How well do first-principles methods describe C4H10N8NiS2 (C2/c)?

Volume. Calculations give 9.49 Å³/atom with r2SCAN+rVV10. Experiment gives 9.91 Å³/atom (295 K, diffraction).